Calculated properties

compound & space group & system & method & remark & result & measured \\
\hline
B19 MoPt & - & -0.5% [001] uniaxial strain & LAK & - & density of states within about 0.2 eV of the Fermi energy 0.603 states/eV per atom; mean magnitude of the group velocity on the Fermi surface 4.297 10⁵ m/s; energy relative to the unstrained structure 0.539 meV/atom; uniaxial stress (+ tensile, − compressive) -1.998 GPa & - \\
silver lead cadmium chloride (Ag$_{2}$PbCdCl$_{6}$) & R3, No. 146 & - & r²SCAN & - & formation energy -1.07 eV per atom & - \\
rutile germanium(IV) oxide & - & - & HSE & - & mean atomic volume 9.3 Å3/atom & volume 9.22 Å³/atom (diffraction) \\
Na$_{2}$YKI$_{5}$Br & P1, No. 1 & using the Na$_{2}$YAgI$_{5}$Br cell parameters & r²SCAN & - & computed smallest direct gap 3.874 eV & - \\
NaHgBiBr$_{3}$Cl$_{3}$ & P1, No. 1 & - & r2SCAN+D4 & doubtful: it includes the strain energy of another functional's geometry & formation energy -1.19 eV per atom & - \\
hexagonal chromium disilicide & - & - & SevenNet-l3i5 (machine-learned potential) & - & mean atomic volume 11.9 Å3/atom & volume 12.02 Å³/atom (diffraction) \\
rubidium lithium aluminum fluoride (Rb$_{2}$LiAlF$_{6}$) & P$\bar{3}$m1, No. 164 & - & HSE & - & mean atomic volume 15.2 Å3/atom & - \\
potassium hexafluorobismuthate(V) & P312, No. 149 & - & GGA-PBEsol & doubtful & mean atomic volume 20.7 Å3/atom & KBiF6 (P-4c2): volume 17.33 Å³/atom (diffraction) \\
HgZn4SeTe4 & Cm & +1.5% biaxial strain in the (001) plane & HSE & - & mean atomic volume 29.3 Å3/atom & - \\
dimanganese nitride & P6$_{3}$/mmc, No. 194 & +2.4% (0001) biaxial strain & GGA-PBEsol & without LO-TO splitting & top zone-centre optical mode 561 1/cm & - \\
trigonal silver dicyanamide (AgC$_{2}$N$_{3}$) & - & +3% [1$\bar{1}$00] uniaxial strain & r²SCAN & - & volumetric mass density 3.328 g/cm3; average distance from each atom to its closest neighbor 1.334 Å; minimum first-shell coordination distance d$_{min}$ of N 1.167 Å; longest center-to-vertex distance in the N coordination polyhedron 1.283 Å; average strain perpendicular to the loading direction -0.906 % & - \\
lithium magnesium hydride (LiMgH$_{3}$) & R3c, No. 161 & +0.75% shear, axes [11$\bar{2}$0] and [1$\bar{1}$00] & r²SCAN & - & lowest zone-centre optic mode frequency (negative when imaginary) 202.7 1/cm; one-third of the trace of the high-frequency dielectric tensor 3.605; n$_{avg}$ (long-wavelength limit, mean over directions) 1.899 & - \\
potassium scandium telluride (KScTe$_{2}$) & R$\bar{3}$m, No. 166 & - & r2SCAN+D3(BJ)-ATM & - & formation energy -1.51 eV per atom & - \\
SrTaP2O8 & C2/m & on the lattice of SrVP2O8 & r2SCAN+D3(BJ)-ATM & - & computed bandgap 0.00 eV & - \\
scandium indium aluminum nitride (Sc$_{2}$InAlN$_{4}$) & Pm, No. 6 & +1% (010) biaxial strain & evGW@r2SCAN & - & computed bandgap 3.09 eV & - \\
beryllium manganese telluride (BeMn$_{3}$Te$_{4}$) & P3m1, No. 156 & - & SevenNet-0 (machine-learned potential) & not the ground state & formation energy -0.15 eV per atom & - \\
monoclinic disilver carbonate & - & at a pressure of 4 GPa & PET-OMAD-S (machine-learned potential) & - & isotropic shear modulus μ (Hill approximation) 23.99 GPa; VRH-averaged elastic modulus E 66.58 GPa; isotropic Poisson ratio (VRH) 0.388; aggregate compressional wave velocity V$_{P}$ 4.436 km s⁻¹; v$_{t}$ (polycrystal) 1.901 km s⁻¹; elastic-constant Debye temperature T$_{D}$ 283.4 K & - \\
TaTi2C2N & P3m1 & - & vdW-DF3-opt2 & - & density of states within about 0.2 eV of the Fermi energy 0.348 states/eV per atom & - \\
A15 Nb$_{3}$Pt & - & - & DFT-LDA & - & mean atomic volume 16.6 Å3/atom & volume 17.16 Å³/atom (diffraction) \\
CsInO2 & R-3m & - & r²SCAN & - & formation energy -1.66 eV per atom & - \\
hafnium carbide (Hf$_{2}$C) & P$\bar{3}$m1, No. 164 & - & HSE & - & mean atomic volume 16.6 Å3/atom & - \\
lithium cobalt bromide (LiCoBr$_{4}$) & I$\bar{4}$, No. 82 & - & DFT-LDA & - & formation energy -0.88 eV per atom & - \\
gold(III) phosphate & C2/c, No. 15 & - & WC & - & formation energy -1.34 eV per atom & - \\
sodium calcium phosphide (NaCaP) & P$\bar{6}$2m, No. 189 & - & DFT-LDA & - & lowest zone-centre optic mode frequency (negative when imaginary) 136.0 1/cm & - \\
intermetallic CaIrSn & P4/nmm, No. 129 & at a pressure of 1.5 GPa & r2SCAN+SOC & - & mean atomic volume 22.6 Å3/atom & - \\
titanium vanadium nitride (TiVN) & P3m1, No. 156 & - & GGA-PBEsol & - & density of states within about 0.2 eV of the Fermi energy 0.419 states/eV per atom; mean magnitude of the group velocity on the Fermi surface 2.166 10⁵ m/s; isotropic shear modulus μ (Hill approximation) 125.6 GPa; VRH-averaged elastic modulus E 317.9 GPa; c$_{11}$ 444.4 GPa; c$_{12}$ 125.5 GPa & - \\
scandium aluminum nitride (ScAl$_{3}$N$_{4}$) & P3m1, No. 156 & -1% (0001) biaxial strain & r2SCAN+rVV10 & - & computed bandgap 3.30 eV & - \\
zirconium nickel phosphide (ZrNi$_{2}$P$_{2}$) & I4/mmm, No. 139 & - & DFT-LDA & - & density of states within about 0.2 eV of the Fermi energy 0.388 states/eV per atom & - \\
AgBC4N4 & P-43m & - & DFT-LDA & - & mean atomic volume 17.7 Å3/atom & - \\
intermetallic Au$_{2}$Al & P2$_{1}$/m, No. 11 & - & HSE & - & mean atomic volume 17.1 Å3/atom & - \\
CaMgPd2Ge2 & P-3m1 & - & HSE & doubtful: it includes the strain energy of another functional's geometry & formation energy -0.75 eV per atom & - \\
B$_{3}$NP$_{2}$ & Imm2, No. 44 & +3% [010] uniaxial strain & DFT-LDA & - & mean atomic volume 9.6 Å3/atom & - \\